Crystal & Symmetry & Method & Ce(III) luminescence Stokes shift (est.) [eV] & Estimated FWHM of each of the two Ce³⁺ emission bands at room temperature [meV] \\
\hline
Al₅La₃O₁₂ garnet & - & an estimate of Ce³⁺'s light (PBEsol ΔSCF and a learned potential's force constants) & 0.30 & 241 \\
Sr₂LiO₂Cl & R3̄m & an estimate of Ce³⁺'s light (r2SCAN+U ΔSCF and a learned potential's force constants) & 1.46 & 490 \\
Sr₂KSi₄O₁₀F & P1̄ & an estimate of Ce³⁺'s light (r2SCAN+U ΔSCF and a learned potential's force constants) & 0.40 & 249 \\
Sr₂MgB₂O₆ & C2/m & an estimate of Ce³⁺'s light (r2SCAN+U ΔSCF and a learned potential's force constants) & 0.70 & 335 \\